Simulation summary

La8RuIrPt2 in P2/m, #10, Au_Pt center, 1 in 8 by GGA-PBEsol → DOS near E$_{F}$ (about ±0.4 eV) 1.056 states/eV per atom
Cs$_{3}$KAu$_{2}$P$_{2}$ in Pm, neutral P vacancy (VP) (site 1 of 2), 32-atom cell by r2SCAN0 (remark: doubtful) → M$_{tot}$ per cell 1 μ_B
Ba$_{2}$CaSnTe$_{4}$ in P2/m, neutral Te vacancy (VTe) (next to 3 Ba, 2 Ca and 1 Sn), 32-atom cell, from the pure elements by SOGGA (remark: doubtful: it includes the strain energy of another functional's geometry) → energy of formation 3.51 eV
Nb2Se in C2/m, (100) surface, 13.9 Å film by GGA-PBEsol → electron work function 4.00 eV
MgGa2Te4 in C2 by B3PW91 → computed energy gap 2.64 eV
Ta$_{10}$Ge$_{5}$Si in F222, Zr substituting for Ta (ZrTa) (4-fold site), 1 in 20 by GGA-PBEsol → energy of substitution -0.33 eV
Pt$_{3}$Ag$_{2}$ in P1, Li substituting for Ag (LiAg) (site 3 of 4), 1 in 12 by r²SCAN → DOS near E$_{F}$ (about ±0.4 eV) 0.772 states/eV per atom
(100) CoIn$_{5}$ surface in I4/mcm, 3.5 Å film by GGA-PBEsol (remark: doubtful) → DOS near E$_{F}$ (about ±0.4 eV) 0.758 states/eV per atom
(010) V$_{3}$Al surface in Cmmm, 4.2 Å film by WC → DOS near E$_{F}$ (about ±0.2 eV) 1.181 states/eV per atom
(110) HfAgCuIn surface in F$\bar{4}$3m, 6.9 Å film by r²SCAN → DOS near E$_{F}$ (about ±0.2 eV) 0.669 states/eV per atom
Hf$_{2}$ZrS$_{3}$Se$_{3}$ in P31m by r²SCAN (remark: doubtful: it includes the strain energy of another functional's geometry) → formation energy from the elements -1.69 eV atom⁻¹
In$_{2}$S$_{2}$Se, Sb substituting for Se (SbSe) in a sheet, 25% Sb by GGA-PBEsol (remark: doubtful) → electron work function 5.93 eV
stannite-type Cu$_{2}$HgGeS$_{4}$, In substituting for Hg (InHg), 1 in 4 by HSE06 → computed largest spacing between adjacent energy levels near the Fermi level 0.853 eV, computed ε(lowest unoccupied) − ε(highest occupied) 0.000 eV [lab value: undoped Cu2HgGeS4 (high-temperature orthorhombic, Pmn21): band gap = 1.6 eV]
HfCo$_{4}$Ag in F$\bar{4}$3m by r2SCAN-L → DOS near E$_{F}$ (about ±0.4 eV) 1.068 states/eV per atom, spin polarization near the Fermi level -62.06 %, maximum local spin moment 1.429 μ_B
ScZn2Ga2 in I4/mmm, Al substituting for Ga, 1 in 10 by HSE06 → energy of substitution 0.30 eV
TiCo$_{2}$Ge in Fm$\bar{3}$m by GGA-PBEsol → total magnetic moment per atom 0.49 Bohr magnetons per atom [lab value: saturation moment per atom = 0.485 μB (L2_1 Heusler, 5 K, SQUID magnetometry)]
(010) Nb$_{3}$WMo$_{2}$ surface in Cm, 8.0 Å film by BEEF-vdW (remark: doubtful: it includes the strain energy of another functional's geometry) → surface formation energy 3.21 J/m^2
LiW$_{15}$ in R$\bar{3}$m, close pair by r²SCAN (remark: doubtful) → E$_{int}$ of the pair (< 0 for attraction) 0.146 eV
TaW$_{2}$MoP$_{4}$ in P$\bar{6}$m2 by optB88-vdW → DOS near E$_{F}$ (about ±0.2 eV) 0.415 states/eV per atom
WCo in P6$_{3}$/mmc by r²SCAN → formation energy from the elements 0.12 eV atom⁻¹
(10$\bar{1}$0) TaWCo$_{4}$ surface in P6$_{3}$mc, 4.0 Å film by PET-OMat-S (machine-learned potential) → surface formation energy 2.71 J/m^2
TaNb$_{2}$CN$_{2}$ in P$\bar{6}$m2, Zr substituting for Nb (ZrNb) (next to 3 C and 3 N), 1 in 16 by r2SCAN+SOC (remark: doubtful: it includes the strain energy of another functional's geometry) → energy of substitution -0.58 eV
YLuSc$_{2}$InN$_{5}$ in C2 by GGA-PBEsol → directionally averaged hole effective mass (harmonic mean) 0.433 m_e, E$_{mix}$ (ref. Y$_{2}$Sc$_{2}$InN$_{5}$ and Lu$_{2}$Sc$_{2}$InN$_{5}$, both C2) -0.930 meV per atom
(110) YScZnIn surface in F$\bar{4}$3m, 5.0 Å film by r2SCAN+rVV10 → surface formation energy 1.26 J/m^2
Li$_{2}$O in P4$_{2}$/mnm, N substituting for O (NO), 1 in 8 by LDA → M$_{tot}$ per cell 1 μ_B, maximum local spin moment 0.640 μ_B
Y$_{3}$ScAl$_{2}$In$_{2}$N$_{8}$ in P2/m by HSE06 → computed energy gap 2.58 eV
SrPd$_{2}$InSi in P4/nmm by HISS → DOS near E$_{F}$ (about ±0.2 eV) 0.445 states/eV per atom
Pt5Cu in C2/m by MACE-MPA-0 (machine-learned potential) → formation energy from the elements -0.07 eV atom⁻¹
Sc$_{3}$InN$_{4}$ in Pmmn by r²SCAN → lattice parameter a 3.217 Å, unit-cell edge length b 4.538 Å, c lattice constant 12.81 Å
MgCd$_{2}$Zn$_{2}$Se$_{5}$ in R3m, neutral Cd vacancy (VCd) (site 1 of 2), 40-atom cell, from the pure elements by r²SCAN → energy of formation 3.62 eV
ZnGa2Se4 in Fd-3m by r²SCAN → G$_{VRH}$ 30.73 GPa, E$_{Hill}$ 80.95 GPa, c$_{11}$ 92.28 GPa, c$_{12}$ 64.55 GPa, c$_{44}$ 51.93 GPa, Poisson's ratio (Voigt–Reuss–Hill average) 0.317
(010) HfTi$_{2}$Sb surface in Cmcm, 10.0 Å film by GGA-PBEsol → DOS near E$_{F}$ (about ±0.2 eV) 1.155 states/eV per atom